* Sn4SeTe3 [R-3m]: PBE volume per atom 31.5 Å³ per atom
* LaAu [Pm$\bar{3}$m]: vdW-DF-C09 volume per atom 25.0 Å³ per atom
* Cd$_{2}$SeTe [P3m1], at 2 GPa: LDA volume per atom 29.1 Å³ per atom
* GaAl$_{6}$P$_{7}$ [R3m]: GFN1-xTB (tight binding) volume per atom 21.6 Å³ per atom
* α-germanium(II) telluride [R3m], at 1.5 GPa: LDA volume per atom 25.7 Å³ per atom; vs experimental value: GeTe (Fm-3m) at ambient pressure: volume = 26.81 Å³/atom (diffraction)
* HfTi$_{3}$C$_{3}$N [R3m], -0.5% biaxial strain parallel to (0001): GFN1-xTB (tight binding) volume per atom 10.0 Å³ per atom
* NiAs-type chromium monoantimonide [P6$_{3}$/mmc]: LDA volume per atom 19.0 Å³ per atom; vs experimental value: volume = 19.88 Å³/atom (diffraction)
* Sn$_{9}$Si$_{3}$O$_{16}$ [C222], +3% biaxial strain parallel to (001): PBEsol volume per atom 15.0 Å³ per atom
* ZrGeSi2O8 [C2/m], +2.4% biaxial strain in the (001) plane: PBEsol volume per atom 9.6 Å³ per atom
* cadmium metastannate [C2/m], uniaxial [010] strain of -1.2%: PBE volume per atom 14.4 Å³ per atom
* rock salt scandium(III) nitride [Fm$\bar{3}$m]: PW91 volume per atom 11.4 Å³ per atom; vs experimental value: volume = 10.94 Å³/atom (diffraction)
* Fe$_{6}$CuNi [P4/mmm]: EAM (force field) volume per atom 11.8 Å³ per atom